First-principles data

Q: What does LDA give for monoclinic Y2C3N6 in No. 12?
A: The ΔEf is -1.01 eV per atom.

Task: estimate the PBEsol result for triclinic KRbGa2F6 in No. 1.
Answer: mean atomic volume 18.2 A^3/atom

Q: What does OFR2 give for tetragonal CaLuRh2 in No. 123 (remark: doubtful)?
A: The density of states within about 0.2 eV of the Fermi energy is 0.389 states/eV per atom and the mean Fermi velocity ⟨vF⟩ is 6.463 10⁵ m/s.

Q: What does MACE-MPA-0 (machine-learned potential) give for tetragonal VTa5Pt2 in No. 115?
A: The ΔEf is -0.44 eV per atom.

Task: estimate the r²SCAN result for orthorhombic CoPS in No. 31 (under uniaxial strain of -1% in the [100] direction).
Answer: wavenumber of the lowest-lying optical phonon at the Brillouin zone centre (negative if imaginary) 205.6 cm⁻¹

Q: What does DD-PBE0 give for zinc blende GaN (under uniaxial strain of -3% in the [111] direction)?
A: The computed direct gap Eg,dir is 2.984 eV.
Experimentally, unstrained GaN (cubic, F-43m) has a band gap of 3.23 eV (300 K).

Q: What does OFR2 give for Cs2CaTeS in Ima2?
A: The effective mass of electrons is 0.34 m_e.

Task: estimate the HSE06 result for MnCN2 in P-6m2 (on the lattice of FeCN2) (remark: doubtful).
Answer: computed band gap 1.61 eV
When unstrained MnCN2 (R-3m) is measured, the band gap is 3.4 eV (powder, 295 K, N K-edge X-ray emission and absorption).